First-principles data

Task: estimate the HSE result for ordered Sn₀.₂Si₀.₈ (space group No. 166).
Answer: theoretical E_gap 0.58 eV

Task: estimate the r²SCAN-L result for Pd₂InAu (space group No. 99).
Answer: average volume per atom 17.5 Å3/atom

Task: estimate the G0W0+BSE result for scandium orthoniobate (space group No. 88).
Answer: E_B of the lowest-lying direct exciton 0.670 eV, lowest optically allowed excitonic transition energy 4.721 eV and index of refraction at 589 nm (excitons included) 2.357

Q: What does LDA give for Mg2Si (space group Fm-3m) (+2.4% uniaxial strain along [001]) (remark: doubtful: the gap is so narrow that the bands may be crossed or inverted)?
A: The theoretical E_gap is 0.14 eV.
In experiments on unstrained Mg2Si (cubic, Fm-3m), the band gap is 0.77 eV.

Task: estimate the MACE-MPA-0 (machine-learned potential) result for rutile niobium(IV) oxide.
Answer: lowest zone-centre optic mode frequency (negative when imaginary) 98.72 cm⁻¹

Task: estimate the GGA-PBEsol result for ZrBiCuS₄ (space group No. 74) (at 1 gigapascals) (remark: without LO-TO splitting).
Answer: highest Γ-point phonon frequency 350 cm⁻¹

Q: What does PET-MAD-S 1.6 (machine-learned potential) give for Zn₃CuSc₃Si₂ (space group No. 189)?
A: The lowest zone-centre optic mode frequency (negative when imaginary) is 126.5 cm⁻¹.

Q: What does GGA-PBEsol give for SrK₂GeCl₆ (space group No. 146) (remark: doubtful)?
A: The hole conductivity effective mass (directional harmonic mean) is 1.334 m_0.

Task: estimate the HSE12 result for FeGa (space group Cmcm) (remark: not the ground state).
Answer: average volume per atom 14.4 Å3/atom
In the lab, FeGa (R-3m) shows a volume of 13.33 Å³/atom (diffraction).

Task: estimate the r²SCAN result for ordered Zn₀.₂₅Mg₀.₇₅ (space group No. 187).
Answer: average DOS within approximately ±0.2 eV of the Fermi level 0.345 states/eV per atom, mean Fermi speed 9.149 10⁵ m/s, directionally averaged bare plasma frequency 7.206 eV, ω_p (basal plane) 7.184 eV, bare c-axis plasma frequency ω_p,c 7.250 eV and direction-averaged resistivity scaling figure of merit (ρ_0λ) 10.77 10⁻¹⁶ Ω m²

Task: estimate the BEEF-vdW result for BaSiP₂O₈ (space group No. 12).
Answer: lowest zone-centre optic mode frequency (negative when imaginary) 82.39 cm⁻¹

Q: What does r²SCAN give for VTaN₂ (space group No. 174)?
A: The average DOS within approximately ±0.4 eV of the Fermi level is 0.261 states/eV per atom.